Calculated properties

At the MACE-MPA-0 (machine-learned potential) level, titanium tantalum gallium nitride (Ti3TaGa2N2) (P3m1) shows a VRH shear modulus G of 97.85 GPa, a Young's modulus E in the Hill approximation of 244.6 GPa, a C11 of 278.4 GPa, a C12 of 93.11 GPa, a C13 of 106.6 GPa and a C33 of 300.8 GPa.
At the vdW-DF2 level, the Cu-Ag-Zn compound Cu2AgZn (P4mm) shows a mean atomic volume of 16 Å^3/atom.
At the GGA-PBEsol level, barium technetium hydride (Ba2TcH7) (Cm) ([001], [010] shear strain component = +6.75%) (remark: doubtful: the cell may not be fully relaxed) shows a minimum optical phonon frequency ω_min at the Γ point (imaginary modes negative) of 60.75 1/cm.
At the HSE level, wurtzite CdS (uniaxial strain ε = +2% along [0001]) shows a theoretical lowest direct band-gap energy E_dir of 1.920 eV. Measurements on unstrained CdS (P63mc) find a band gap of 2.42 eV.
At the r²SCAN level, sodium magnesium mercury fluoride (Na2MgHgF6) (R3) shows a unit-cell parameter a of 5.618 Å, a c of 14.53 Å, a density of 4.827 g/cm^3 and an average distance from each atom to its closest neighbor of 2.072 Å.
At the GGA-PBEsol level, HfRhCuSi2 (I-4m2) shows a mean atomic volume of 14 Å^3/atom.
At the LDA level, titanium hafnium tantalum germanide (TiHfTaGe6) (P2) shows a N(E) within ~0.2 eV of EF of 0.312 states/eV per atom.
According to GGA-PBEsol, calcium telluride (CaTe) (P63/mmc) (under an applied pressure of 1.5 GPa) has a minimum optical phonon frequency ω_min at the Γ point (imaginary modes negative) of 89.54 1/cm, a relative permittivity εr (electronic contribution, averaged over directions) of 6.954, a directionally averaged long-wavelength refractive index of 2.637 and a birefringence Δn (ne − no) of -0.003.
At the GGA-PBEsol level, GeS4Sn (I-4) shows an E_f of -0.3 eV per atom.
At the GGA-PBEsol level, AlO3PSe (P1) shows a transverse elastic wave velocity in the polycrystal of 2.688 km s⁻¹ and a Debye temperature from elastic constants of 336.1 K.
At the r²SCAN level, CaGeSe4Tl2 (I-42m) shows a hole effective mass (harmonic mean over directions) of 0.524 mₑ.
At the HSE level, cesium cadmium tin telluride (Cs2Cd2SnTe4) (C2/m) shows a theoretical lowest direct band-gap energy E_dir of 1.823 eV.